Formula	Symmetry	Case	Method	Result	expt.
Zr4N5	C2/m	-	PBEsol	net magnetic moment μ 0.00 μB/atom	-
Rb2BrCl5	P21/m	-	r²SCAN	computed band gap 2.82 eV	-
hexagonal lanthanum oxide	-	-	r²SCAN	volume 16.4 A^3/atom	La2O3 (Ia-3): volume = 18.62 Å³/atom (diffraction)
Cs2GePb	I41/a, tetragonal	(112) facet	r²SCAN	γ_surf 0.18 J m-2	-
LiN6TaZr3	C2, monoclinic	gap: own, wavelength: 248, period: 100, width: 30, height: 150	r²SCAN, with independent particles	film refractive index at 248 nm 2.47; imaginary part of the film's refractive index at 248 nm 1.61	-
Bi4Pt4O13	F-43m	(110) surface	r²SCAN	γ_surf 0.89 J m-2	-
CsIn2SbAs	Pmmn	temperature: 300	PET-MAD, anharmonic (SCPH), static frequency at 300 K, on a structure that the potential relaxed and DFT didn't	static frequency of the lowest-lying zone-centre optic mode at room temperature by SCPH with a machine-learning interatomic potential 15 cm⁻¹	-
Br4Cu2Zn	I-42m, tetragonal	-	r²SCAN+rVV10	volume 24.5 A^3/atom	-
MgSe2Tl2	R-3m, rhombohedral	-	HSE06	computed band gap 0.59 eV	-
AlMo4Tc3W6	P4/mmm, tetragonal	-	PBEsol	net magnetic moment μ 0.00 μB/atom	-
As8Mg2Si5	P-4, tetragonal	-	r²SCAN	formation energy per atom -0.13 eV per atom	-
HfO4Sn	Pmc21, orthorhombic	(001) facet	r²SCAN	γ_surf 1.00 J m-2	-